DFT results

crystal	symmetry	functional	remark	result	lab value
LB4 (Li2B4O7)	I41cd	HSEsol	-	effective isotropic shear modulus μ 45.2 GPa; tensile modulus (isotropic) 98.2 GPa; aggregate Poisson's ratio 0.0869; C11 131 GPa; C12 0.0 GPa; C13 23.1 GPa	C11 126.7 GPa (single crystal), C12 1.5 GPa (tetragonal), C13 30 GPa (single crystal)
Pb4Ga4GeS12	P-421c	HSEsol	-	theoretical direct gap Eg^dir 3.10 eV	band gap 2.35 eV (optical spectrum)
niobium(V) bromide (NbBr5)	P-1	RPBE	it relaxed far from the starting structure	average volume per atom 52.7 Å3/atom	volume 30.28 Å³/atom (215 K, diffraction)
rock-salt NbC	Fm-3m	PET-OMAD, harmonic, on a structure that the potential relaxed and DFT didn't	-	zone-centre transverse optical phonon frequency 519 cm-1	zone-centre TO phonon 17 THz (zone-centre optical mode, TO and LO not distinguished)
honeycomb lithium iridate	-	vdW-DF-cx	-	lattice parameter a 5.043 angstrom; lattice constant b 8.921 angstrom; length of lattice vector c 5.120 angstrom; ∠(a, c) 109.07 deg	a = 5.175, b = 8.936, c = 5.119 Å (single crystal, 295 K, single-crystal X-ray diffraction, on the paper's own axes)
A15 V3Ir	-	SCAN	-	average volume per atom 13.3 Å3/atom	volume 13.70 Å³/atom (diffraction)
1T-nickel ditelluride	P-3m1	HSE06+D3	D3 may have made this false	average volume per atom 21.1 Å3/atom	volume 22.94 Å³/atom (diffraction)
ytterbium monoarsenide (YbAs)	Fm-3m	AM05	-	C33 162 GPa; C44 17.2 GPa; C66 17.2 GPa	C44 47 GPa (NaCl structure, single crystal, Brillouin scattering)